DFT results

Si2 Sn1 Ti5 in I4/mcm by DFT-r2SCAN => lattice constant a 6.667 Å, lattice constant c 11.94 Å, density 5.185 g/cm³, mean distance to the nearest neighbour 2.592 Å
C<sub>7</sub>H<sub>11</sub>NO<sub>5</sub> in P-1, [010] axis strained uniaxially by +1% by r²SCAN+D3(BJ) => lattice constant a 6.598 Å, lattice constant b 7.070 Å, lattice constant c 9.691 Å, density 1.520 g/cm³, mean distance to the nearest neighbour 1.093 Å, shortest distance from C to its first shell of neighbours 1.079 Å
C2H7N3O2 in P-1, at 2 GPa by r²SCAN+D3(BJ) => lattice constant a 4.124 Å, lattice constant b 6.193 Å, density 1.749 g/cm³, mean distance to the nearest neighbour 1.125 Å, shortest distance from N to its first shell of neighbours 1.027 Å, longest distance from N to its first shell of neighbours 1.448 Å [measured: C2H7N3O2 (P-1): a = 4.345, b = 6.295, c = 8.543 Å (single crystal, 293 K, single-crystal X-ray diffraction, on the paper's own axes)]
Ba4 Bi2 S1 in I4/mmm, under 1.5 GPa pressure by DFT-HSE06 => lattice constant a 5.734 Å, lattice constant c 18.15 Å, density 5.562 g/cm³, mean distance to the nearest neighbour 3.132 Å, shortest distance from Bi to its first shell of neighbours 3.440 Å, longest distance from Bi to its first shell of neighbours 4.135 Å
Ni3 Rh1 Ru4 in P2/m by DFT-r2SCAN => lattice constant a 4.497 Å, lattice constant b 2.628 Å, lattice constant c 8.631 Å, density 11.27 g/cm³, mean distance to the nearest neighbour 2.581 Å, β of the conventional cell 99.30 °
In2 Lu1 Ni1 in Cmcm, -1.2% equibiaxial strain in (001) by DFT-r2SCAN => lattice constant a 4.191 Å, lattice constant b 10.13 Å, lattice constant c 7.438 Å, density 9.747 g/cm³, mean distance to the nearest neighbour 2.705 Å, shortest distance from In to its first shell of neighbours 2.645 Å
H8TiN2F6 in P-3m1 by HSE06+D3 => lattice constant a 5.929 Å, lattice constant c 4.658 Å, density 2.318 g/cm³, mean distance to the nearest neighbour 1.370 Å, shortest distance from F to its first shell of neighbours 1.870 Å [measured: a = 5.92, c = 4.702 Å (diffraction)]
Ca1 O10 V4 in Pmm2, spin polarization neglected by DFT-r2SCAN => lattice constant a 3.611 Å, lattice constant b 11.30 Å, lattice constant c 4.633 Å, density 3.548 g/cm³, mean distance to the nearest neighbour 1.776 Å
A15 Cr<sub>3</sub>Pt, under 10 GPa pressure by DFT-r2SCAN => lattice constant a 4.579 Å, density 12.14 g/cm³, mean distance to the nearest neighbour 2.357 Å, shortest distance from Cr to its first shell of neighbours 2.289 Å, longest distance from Cr to its first shell of neighbours 2.804 Å, change in volume -3.225 % [measured: Cr3Pt (A15, Pm-3n) at ambient pressure: a = 4.706 Å]
KRuO3 in R-3 by DFT-r2SCAN => lattice constant a 5.373 Å, lattice constant c 17.25 Å, density 4.347 g/cm³, mean distance to the nearest neighbour 2.087 Å
Co1 Hf2 In1 in P4/mmm, antiferromagnetic order between adjacent (001) planes by DFT-PBEsol => lattice constant a 3.019 Å, lattice constant c 7.924 Å, density 12.21 g/cm³, mean distance to the nearest neighbour 2.772 Å
La4IrO7 in C2/m, -1.5% uniaxial strain along [010] by DFT-r2SCAN => lattice constant a 13.66 Å, lattice constant b 3.889 Å, lattice constant c 9.547 Å, density 7.707 g/cm³, mean distance to the nearest neighbour 2.218 Å, shortest distance from O to its first shell of neighbours 1.944 Å